| compound | space group | case | functional | remark | result | measured |
|---|---|---|---|---|---|---|
| rhombohedral ordered Mg0.5Zn0.5O | R-3m | - | r2SCAN meta-GGA | - | a 3.001 Å; lattice parameter c 14.63 Å | - |
| rhombohedral InGaNSb | R3m | substitutional Si on the Ga site, substitution level 1/7 | DFT (PBE) | - | a 3.958 Å; lattice parameter c 19.90 Å; average distance from the dopant atom to the nearest neighboring atom 1.760 Å; relative variation of the volume per atom 0.100 % | - |
| monoclinic Li4AsVO6 | C2 | - | DFT (PBE) | - | a 5.149 Å; cell parameter along the b axis 8.900 Å; lattice parameter c 5.094 Å; theoretical density 3.778 g/cc; ⟨d_NN⟩ 1.992 Å; As–neighbour distance averaged over the 6 closest atoms 2.042 Å | - |
| trigonal NiP2O6 | P-31m | - | DFT (PBEsol) | not the ground state | a 4.484 Å; lattice parameter c 4.358 Å | - |
| Ta2Si | I4/mcm | - | DFT-LDA | - | a 6.091 Å; lattice parameter c 5.007 Å; theoretical density 13.94 g/cc; ⟨d_NN⟩ 2.569 Å; minimum distance between any two atoms 2.504 Å | a = 6.142, c = 5.029 Å (C16), density 13.5 g/cm³ (C16) |
| orthorhombic GaBNP | Pmn21 | substitutional Mn on the B site, substitution level 1/8 | r2SCAN meta-GGA | - | a 3.232 Å; cell parameter along the b axis 5.624 Å; lattice parameter c 5.332 Å; average distance from the dopant atom to the nearest neighboring atom 1.910 Å; relative variation of the volume per atom 3.525 % | - |
| delafossite AgAlO2 | R-3m | - | DFT (PBE) | - | a 2.923 Å; lattice parameter c 18.55 Å; theoretical density 6.056 g/cc; ⟨d_NN⟩ 1.989 Å; minimum distance between any two atoms 1.944 Å | a = 2.89, c = 18.27 Å (3-layer polytype, powder) |
| orthorhombic PdNiGe | Pmn21 | - | DFT (PBEsol) | - | a 3.894 Å; cell parameter along the b axis 5.473 Å; lattice parameter c 7.450 Å; theoretical density 9.947 g/cc; ⟨d_NN⟩ 2.437 Å; minimum distance between any two atoms 2.417 Å | PdNiGe (PbFCl type, P4/nmm): density 9.74 g/cm³ (X-ray density, X-ray diffraction) |
| orthorhombic InGaNAs | I212121 | substitutional Al on the In site, substitution level 1/8 | r2SCAN meta-GGA | - | a 5.297 Å; cell parameter along the b axis 5.321 Å; lattice parameter c 10.42 Å; average distance from the impurity site to the 4 nearest atoms 2.210 Å; relative variation of the volume per atom -1.844 % | - |
| TaS2 | - | atomically thin sheet | DFT (PBE) | - | a 3.341 Å; ⟨d_NN⟩ 2.485 Å; out-of-plane distance between the outermost atoms 3.132 Å; Ta–neighbour distance averaged over the 6 closest atoms 2.485 Å | - |
| rhombohedral ordered Si0.5Ge0.5 | R-3m | substitutional As on the Ge site (next to 4 Ge), substitution level 1/16 | r2SCAN meta-GGA | - | a 3.934 Å; lattice parameter c 38.27 Å; average distance from the impurity site to the 4 nearest atoms 2.485 Å; relative variation of the volume per atom -0.091 % | - |
| trigonal Ge5Sn | P3m1 | - | DFT (PBEsol) | - | a 4.124 Å; lattice parameter c 10.12 Å; theoretical density 5.369 g/cc; ⟨d_NN⟩ 2.489 Å; closest contact distance among atoms other than hydrogen 2.457 Å | - |
| ThTl3 | - | (111) film, about 11 Å thick | DFT (PBEsol) | - | a 6.709 Å; ⟨d_NN⟩ 3.251 Å; out-of-plane distance between the outermost atoms 8.556 Å | - |
| cubic ordered SrTe0.75S0.25 | Pm-3m | substitutional K on the Sr site (next to 6 Te), substitution level 1/16 | r2SCAN meta-GGA | - | a 6.575 Å; average distance from the impurity site to the 6 nearest atoms 3.346 Å; relative variation of the volume per atom 0.363 % | - |
| monoclinic Ga3Al3N5As | Cm | substitutional Zn on the Ga site (site 3 of 3), 11.1% Zn doping | DFT (PBE) | - | a 12.38 Å; cell parameter along the b axis 3.247 Å; lattice parameter c 7.921 Å; average distance from the impurity site to the 4 nearest atoms 2.063 Å; relative variation of the volume per atom -0.419 % | - |
| TiSn2Se6 | P-3m1 | In substituting for Sn, 1 in 8 | PBE+D3(BJ) | - | a 3.740 Å; lattice parameter c 17.89 Å; average distance from the impurity site to the 6 nearest atoms 2.731 Å; relative variation of the volume per atom -0.595 % | - |